Formula  Symmetry  Method  Result  experimental value
tetragonal protactinium platinum silicide (PaPt5Si)  #123  anisotropic Eliashberg theory in r2SCAN  superconducting transition temperature from anisotropic Eliashberg theory with the r2SCAN functional 0.7 K  -
tetragonal intermetallic MgHgCd  #99  r2SCAN, from the optical spectrum  intraband plasma energy ħω_p 8.49 eV  -
tetragonal NaRbHF  #129  HSE06  calculated smallest direct band-gap energy E_g,dir 4.94 eV  -
hexagonal rhenium osmium boride (ReOsB4)  #187  PBE  ρ 12.74 g/cc; decomposition energy ΔE_d (compound minus competing phases) -26 meV/atom; E_coh per atom 7.22 eV per atom; DOS at E_F 0.15 per eV per atom  -
LuTe2  Immm  r2SCAN+rVV10  minimum plasma frequency over polarization directions 0.94 eV; α_sol (flat surface) 59 %; −Re(ε)/Im(ε) at a wavelength of 633 nm 0.00; reflectance at 633 nm 40 %; visible light transmittance of a film 10 nm thick 68 %; reflectance contrast between polarisations at 633 nm 42 points  -
tetragonal ordered Na0.5Li0.5HgSb  #115  r2SCAN  total magnetic moment per atom 0.0 μB/atom  -
rocksalt SnP  -  PBEsol with the coupling to phonons  Sommerfeld coefficient 2.14 mJ/(mol K²)  -
cubic intermetallic Ta2ReOs  #225  r2SCAN  ρ_ph(300 K) along the best-conducting direction (r2SCAN) 42.41 μΩ cm; ratio of the largest to the smallest principal resistivity calculated with r2SCAN 1; r2SCAN electron-phonon resistivity at 77 K in the Ziman approximation 7.13 μΩ cm; r2SCAN relative temperature coefficient of the electron-phonon resistivity, d(ln ρ)/dT, at 300 K 0.355 % per K; r2SCAN Drude scattering time τ at 300 K 4.7 fs; intraband plasma energy at the r2SCAN level 4.96 eV  -
cubic intermetallic ScRh6Ir  #225  r2SCAN  total magnetic moment per atom 0.0 μB/atom  -
Ca3Cu2Zn2P4  P-3m1  r2SCAN  V/N 19 A^3/atom  volume 18.71 Å³/atom (diffraction)
trigonal AuLaGeH  #164  r2SCAN  calculated band gap E_g 0.0 eV  -
InSnTeI  Pmn21  r2SCAN  effective hole mass m_h* along the direction of largest mass 0.79 m0; energy separation between the highest and second-highest valence bands at the VBM k-point 0.27 eV; closest approach in energy of the next band to the lowest conduction band in the vicinity of the CBM 1.39 eV; smallest energy separation to the next band among states near the valence band maximum 0.09 eV  -
Ba2ZnTeO6  R-3m  r2SCAN+rVV10  electron effective mass for density of states calculations 0.40 m0; electron effective mass in the lightest direction 0.34 m0; electron effective mass in the heaviest direction 0.63 m0; interband spacing to the next-higher band at the electron band edge 1.77 eV; DOS effective mass m_d* for holes 7.03 m0; hole effective mass in the lightest direction 2.02 m0  -
cubic Ca2Si  -  a calculation of effective masses (r2SCAN on HSE06's structure, without spin-orbit coupling)  magnitude of the exchange splitting of the valence band edge 0.00 eV; average effective mass of the heavier carrier (r2SCAN) 2.21 m0  -
K2BaO2  P-3m1  r2SCAN+rVV10  formation energy from the elements -1.8 eV per atom  -
cubic intermetallic LuScRu2  #225  linear response in PBEsol  dimensionless e-ph coupling constant 0.40  -